CoRhMgSi in F-43m; MACE-MPA-0 (machine-learned potential) (remark: without LO-TO splitting); highest Γ-point phonon frequency 354 cm^-1
ZrZn₂F₈ in C2/m; PBEsol (remark: without LO-TO splitting); highest Γ-point phonon frequency 616 cm^-1
Ga₂CuSc₂ in P4/mbm; PBEsol (remark: without LO-TO splitting); highest Γ-point phonon frequency 290 cm^-1
ZnNi₂Mn in I4/mmm; PBEsol (remark: without LO-TO splitting); highest Γ-point phonon frequency 275 cm^-1
GaIrZr₄ in I422; PBEsol (remark: without LO-TO splitting); highest Γ-point phonon frequency 248 cm^-1
Ni₂Co₂Fe in R3m; MACE-MPA-0 (machine-learned potential) (remark: without LO-TO splitting); highest Γ-point phonon frequency 247 cm^-1
AlCu₂Ni in R3m; PBEsol (remark: without LO-TO splitting); highest Γ-point phonon frequency 353 cm^-1
double perovskite CoCa₂TeO₆; SevenNet-0 (machine-learned potential) (remark: without LO-TO splitting); highest Γ-point phonon frequency 649 cm^-1; vs experiment: highest zone-centre phonon 725 cm⁻¹ (powder, 295 K, unpolarised Raman scattering)
Ir₅Mo in C2/m; PET-MAD-S 1.6 (machine-learned potential) (remark: without LO-TO splitting); highest Γ-point phonon frequency 186 cm^-1
GaZr₄PN₂ in P-6m2; PBEsol (remark: without LO-TO splitting); highest Γ-point phonon frequency 507 cm^-1
NiPdCo₃Fe₅ in P4mm; PBEsol (remark: without LO-TO splitting); highest Γ-point phonon frequency 278 cm^-1
RhZrHf₄ in P4/mmm; PET-OMat-S (machine-learned potential) (remark: without LO-TO splitting); highest Γ-point phonon frequency 150 cm^-1